Task: estimate the DFT (r2SCAN) result for Li2PbMnCl6 (P-1) (spins parallel).
Answer: volume per atom 24.1 Å³/atom

Q: What does SevenNet-0 (machine-learned potential) give for Ni2Mn (Cm)?
A: The volume per atom is 11.6 Å³/atom.

Q: What does PET-MAD-S 1.6+D3(BJ) (machine-learned potential) give for Al7GaP2As6 (Pm) (biaxially strained by +2% in the (100) plane)?
A: The volume per atom is 22.5 Å³/atom.

Task: estimate the DFT (r2SCAN) result for Mg3Cd4S2Se5 (R3m).
Answer: volume per atom 21.1 Å³/atom

Task: estimate the PBEsol+D3 result for Se (C2/m).
Answer: volume per atom 25.8 Å³/atom
As measured, Se (P21/c) has a volume of 30.28 Å³/atom (diffraction).

Q: What does AM05 give for CaCuRbS2 (Cmme)?
A: The volume per atom is 29.2 Å³/atom.

Task: estimate the DFT (r2SCAN) result for CoPu2 (P-62m) (remark: doubtful: it relaxed to a cell whose proportions differ from the given one's by over 8%).
Answer: volume per atom 22.0 Å³/atom

Task: estimate the PET-OMAD-S+D3(BJ) (machine-learned potential) result for C6H8N2O2 (P21/c) (-2% biaxial strain in the (010) plane).
Answer: volume per atom 8.0 Å³/atom
In the lab, unstrained C6H8N2O2 (P21/c) shows a volume of 8.64 Å³/atom (173 K, diffraction).